DFT results

MnPt5 (Cmmm) by WC -> density of states within about 0.2 eV of the Fermi level 1.079 states/eV per atom, spin polarisation near the Fermi level 21.04 %, largest spin moment on one atom 3.640 μB
TiTaGe (Pmmn) by PBEsol -> density of states within about 0.2 eV of the Fermi level 0.670 states/eV per atom, shear modulus (Hill average) 61.85 GPa, Young's modulus (Hill average) 164.5 GPa, Drude plasma energy (mean over directions) 3.737 eV, resistivity times mean free path, ρλ (mean over directions) 14.20 10⁻¹⁶ Ω m², Poisson's ratio (Hill average) 0.330
Zr3NbGa2C2 (P3m1) by revTPSS -> density of states within about 0.2 eV of the Fermi level 0.365 states/eV per atom
BaCaMg (I4mm), under biaxial strain of +2% in the (110) plane by LDA -> density of states within about 0.2 eV of the Fermi level 1.079 states/eV per atom, mean Fermi velocity 3.195 10⁵ m/s, energy relative to the unstrained cell 4.085 meV/atom, mean in-plane stress, positive in tension 0.821 GPa
Hf3TaN4 (P4/mmm) by rev-vdW-DF2 -> density of states within about 0.2 eV of the Fermi level 0.304 states/eV per atom
TaRuCoAl (P4mm) by PBEsol -> density of states within about 0.2 eV of the Fermi level 0.571 states/eV per atom, mean Fermi velocity 2.960 10⁵ m/s, shear modulus (Hill average) 96.08 GPa, Young's modulus (Hill average) 252.2 GPa, elastic constant C11 329.2 GPa, elastic constant C12 188.8 GPa
LaYCo2Ge2Si4 (Amm2) by r²SCAN -> density of states within about 0.2 eV of the Fermi level 0.303 states/eV per atom
FeCu4S4 (I-42m), pressurized to 4.5 GPa by rVV10+SOC -> density of states within about 0.2 eV of the Fermi level 0.358 states/eV per atom, largest spin moment on one atom 2.876 μB, largest orbital moment on one atom, in size 0.016 μB
Heusler VNi2Sn by PBEsol -> density of states within about 0.2 eV of the Fermi level 1.172 states/eV per atom, mean Fermi velocity 1.993 10⁵ m/s, spin polarisation near the Fermi level 49.57 %, largest spin moment on one atom 0.579 μB
TiMnPb (P63/mmc) by r2SCAN+rVV10 (remark: doubtful) -> density of states within about 0.2 eV of the Fermi level 0.540 states/eV per atom, spin polarisation near the Fermi level -21.74 %, largest spin moment on one atom 3.844 μB
C54 titanium disilicide (Fddd) by HSE06 -> density of states within about 0.2 eV of the Fermi level 0.283 states/eV per atom
Pt2CuSi (P4/mmm), keeping the Rh2CuSi lattice by AM05 -> density of states within about 0.2 eV of the Fermi level 0.417 states/eV per atom, mean Fermi velocity 5.907 10⁵ m/s
MgZrZn (P4/nmm) by r²SCAN -> density of states within about 0.2 eV of the Fermi level 0.523 states/eV per atom
SrNiCuGa (R3m) by rVV10 -> density of states within about 0.2 eV of the Fermi level 0.546 states/eV per atom, mean Fermi velocity 5.553 10⁵ m/s
Ti5Ga (Cmmm) by mBEEF -> density of states within about 0.2 eV of the Fermi level 1.211 states/eV per atom
CaAs2 (C2/m) by HLE17 -> density of states within about 0.2 eV of the Fermi level 0.237 states/eV per atom
TiIn3 (I4/mmm) by PBEsol+SOC -> density of states within about 0.2 eV of the Fermi level 0.528 states/eV per atom
PdCoIn2 (Fm-3m) by LDA -> density of states within about 0.2 eV of the Fermi level 0.750 states/eV per atom, mean Fermi velocity 4.300 10⁵ m/s, spin polarisation near the Fermi level -20.15 %, largest spin moment on one atom 0.337 μB
HfZr3C4 (Cmmm) by HISS -> density of states within about 0.2 eV of the Fermi level 0.088 states/eV per atom
TiSnSe4 (C2/m), under biaxial strain of -1.2% in the (100) plane by HSEsol+SOC -> density of states within about 0.2 eV of the Fermi level 0.222 states/eV per atom
MnRu3Ga2 (P-3m1) by r²SCAN -> density of states within about 0.2 eV of the Fermi level 0.609 states/eV per atom, spin polarisation near the Fermi level 36.28 %, largest spin moment on one atom 3.252 μB
TaNi2Al (Fm-3m), under biaxial strain of +1% in the (001) plane by AM05 -> density of states within about 0.2 eV of the Fermi level 0.580 states/eV per atom, mean Fermi velocity 3.534 10⁵ m/s, energy relative to the unstrained cell 1.314 meV/atom, mean in-plane stress, positive in tension 1.671 GPa
TaTi3CN (Imm2) by PBEsol -> density of states within about 0.2 eV of the Fermi level 0.424 states/eV per atom, shear modulus (Hill average) 108.8 GPa, Young's modulus (Hill average) 276.1 GPa, Drude plasma energy (mean over directions) 2.961 eV, resistivity times mean free path, ρλ (mean over directions) 19.20 10⁻¹⁶ Ω m², Poisson's ratio (Hill average) 0.269
indium (I4/mmm), uniaxial [001] strain of +2% by BLYP -> density of states within about 0.2 eV of the Fermi level 0.559 states/eV per atom, mean Fermi velocity 11.75 10⁵ m/s, Drude plasma energy (mean over directions) 8.534 eV, Drude plasma energy (in the basal plane) 8.614 eV, Drude plasma energy (along c) 8.373 eV, resistivity times mean free path, ρλ (mean over directions) 8.977 10⁻¹⁶ Ω m²; vs experimental value: unstrained In (I4/mmm): plasma energy = 10.9 eV (unrestricted Drude plus two-Lorentz fit)
Ge3STe5 (P3m1) by LDA (remark: doubtful) -> density of states within about 0.2 eV of the Fermi level 0.464 states/eV per atom
Ti4IrAu (P4/mmm), on the lattice of Ti4IrCu by r²SCAN -> density of states within about 0.2 eV of the Fermi level 0.442 states/eV per atom
BaRh2Cu3 (P6/mmm), keeping the BaRh2Zn3 lattice by PBEsol -> density of states within about 0.2 eV of the Fermi level 1.028 states/eV per atom
AlMoPt6 (P4/mmm) by LDA (VWN)+SOC -> density of states within about 0.2 eV of the Fermi level 0.730 states/eV per atom
Co4Si (I4/m) by BEEF-vdW -> density of states within about 0.2 eV of the Fermi level 1.309 states/eV per atom, spin polarisation near the Fermi level -61.92 %, largest spin moment on one atom 1.245 μB
Mg3Ir2RuIn3 (P-62m) by r2SCAN+SOC -> density of states within about 0.2 eV of the Fermi level 0.623 states/eV per atom
ordered Mg0.5Zn0.5Hf0.5Zr0.5 (P4mm) by PBEsol -> density of states within about 0.2 eV of the Fermi level 0.834 states/eV per atom, shear modulus (Hill average) 42.37 GPa, Young's modulus (Hill average) 108.0 GPa, elastic constant C11 133.7 GPa, elastic constant C12 33.56 GPa, elastic constant C13 67.14 GPa
PtNi5 (P-6m2), under biaxial strain of +1.5% in the (0001) plane by PBEsol+SOC -> density of states within about 0.2 eV of the Fermi level 1.992 states/eV per atom, largest spin moment on one atom 0.701 μB, largest orbital moment on one atom, in size 0.068 μB